Computed values

Calculations on Ba<sub>2</sub>CuO<sub>2</sub>(BO<sub>3</sub>) (C2/m, no. 12) with r2SCAN meta-GGA yield an atomic volume of 15.9 Å^3/atom.

Calculations on FeTa<sub>2</sub>Te<sub>6</sub> (C2/m, no. 12) with r2SCAN+rVV10 yield an atomic volume of 29.9 Å^3/atom.

With r2SCAN meta-GGA, we obtain for orthorhombic dicalcium silicide an atomic volume of 27.5 Å^3/atom.

With r2SCAN meta-GGA, we obtain for spinel titanium(IV) nitride an atomic volume of 10.8 Å^3/atom.

When SiS2 (I-42d) is measured, the volume is 21.34 Å³/atom (diffraction). With r2SCAN+rVV10, we obtain for silicon disulfide (SiS<sub>2</sub>) (Fd-3m, no. 227) an atomic volume of 17.4 Å^3/atom.

Calculations on K2Co3(P2O7)2·2H2O (P21/c) with r2SCAN+U yield an atomic volume of 11.6 Å^3/atom.

Calculations on LaNb3Ga2B6 (C2/m) (no spin) with r2SCAN meta-GGA yield an atomic volume of 13.4 Å^3/atom.

Calculations on Y2Pt3Si (P21/c) with r2SCAN meta-GGA yield an atomic volume of 19.4 Å^3/atom.